First-principles data

Q: What does r2SCAN+U give for Rb2MgCrF6 (space group No. 139)?
A: The volume is 14.4 Å3/atom.

Q: What does r2SCAN+D4 give for (CH5N)(C2N2S4) (space group No. 1)?
A: The volume is 15.2 Å3/atom.

Q: What does r2SCAN+rVV10 give for CsSiO2(OH) (space group Cc)?
A: The volume is 15.0 Å3/atom.

Task: estimate the PBEsol result for Ta4AlC3 MAX phase.
Answer: volume 12.6 Å3/atom
In the lab, it shows a volume of 12.64 Å³/atom (293 K, diffraction).

Task: estimate the r2SCAN result for Ru2VGe (space group Fm-3m).
Answer: volume 13.4 Å3/atom

Q: What does PBE give for Pb3IF5 (space group P21/m)?
A: The volume is 21.6 Å3/atom.

Task: estimate the r2SCAN0 result for LiBeCl3 (space group No. 21).
Answer: volume 20.8 Å3/atom

Q: What does PBE give for PbSi2O5 (space group No. 31)?
A: The volume is 16.0 Å3/atom.

Task: estimate the r2SCAN result for NaLiNiP2 (space group No. 63).
Answer: volume 16.6 Å3/atom

Q: What does PBE give for BaSr2Hf2O7 (space group No. 139)?
A: The volume is 15.3 Å3/atom.

Q: What does r2SCAN+rVV10 give for BaAu2Se2 (space group No. 92)?
A: The volume is 28.8 Å3/atom.

Task: estimate the r2SCAN result for Ac2Pt2In (space group C2/c).
Answer: volume 26.3 Å3/atom

Task: estimate the vdW-DF-cx result for orthorhombic sodium perchlorate.
Answer: volume 13.9 Å3/atom
When it is measured, the volume is 13.58 Å³/atom (diffraction).

Q: What does r2SCAN+U give for corundum-type dititanium trioxide (space group No. 167) (no spin)?
A: The volume is 10.4 Å3/atom.
As measured, Ti2O3 (R-3c) has a volume of 10.53 Å³/atom (diffraction).

Task: estimate the r2SCAN result for Na8Fe2O7 (space group No. 148).
Answer: volume 16.5 Å3/atom
In experiments on Na8Fe2O7 (P21/c), the volume is 13.60 Å³/atom (diffraction).

Task: estimate the r2SCAN+D4 result for (C4H6O2)(Br2) (space group No. 12).
Answer: volume 14.5 Å3/atom

Q: What does PBE give for SrHgSiS4 (space group No. 40)?
A: The volume is 24.9 Å3/atom.

Q: What does r2SCAN give for Fe2InCrSe6 (space group No. 12)?
A: The volume is 25.1 Å3/atom.

Task: estimate the r2SCAN result for Ca5SiAs2 (space group No. 63).
Answer: volume 27.0 Å3/atom

Task: estimate the r2SCAN result for CaCoSi3 (space group No. 65).
Answer: volume 16.6 Å3/atom

Q: What does r2SCAN+rVV10 give for FeTe (space group Amm2)?
A: The volume is 20.6 Å3/atom.
Measurements on FeTe (P63/mmc) find a volume of 17.67 Å³/atom (diffraction).

Q: What does r2SCAN give for Tl2AgCuTe2 (space group No. 31)?
A: The volume is 27.1 Å3/atom.

Task: estimate the r2SCAN+U result for AcBi2NiReO9 (space group Pna21).
Answer: volume 13.9 Å3/atom

Task: estimate the r2SCAN+U+rVV10 result for LiFeRuI6 (space group No. 149).
Answer: volume 31.2 Å3/atom

Task: estimate the r2SCAN+rVV10 result for Ag2SnTe3 (space group No. 12).
Answer: volume 26.2 Å3/atom

Task: estimate the r2SCAN+rVV10 result for RbScF4 (space group P4/mmm).
Answer: volume 17.7 Å3/atom

Task: estimate the r2SCANh result for Sr2NbO3N (space group No. 107).
Answer: volume 14.8 Å3/atom

Q: What does r2SCAN give for Zr2Mn3Fe (space group No. 5)?
A: The volume is 15.9 Å3/atom.

Q: What does PBE give for YAlF6 (space group No. 225)?
A: The volume is 16.1 Å3/atom.

Q: What does PBE give for Cr(SO4)F (space group No. 15)?
A: The volume is 12.2 Å3/atom.

Task: estimate the PBE result for LiCa2F5 (space group No. 15).
Answer: volume 12.2 Å3/atom

Q: What does r2SCAN+rVV10 give for TlBi2O4Br (space group No. 125)?
A: The volume is 17.2 Å3/atom.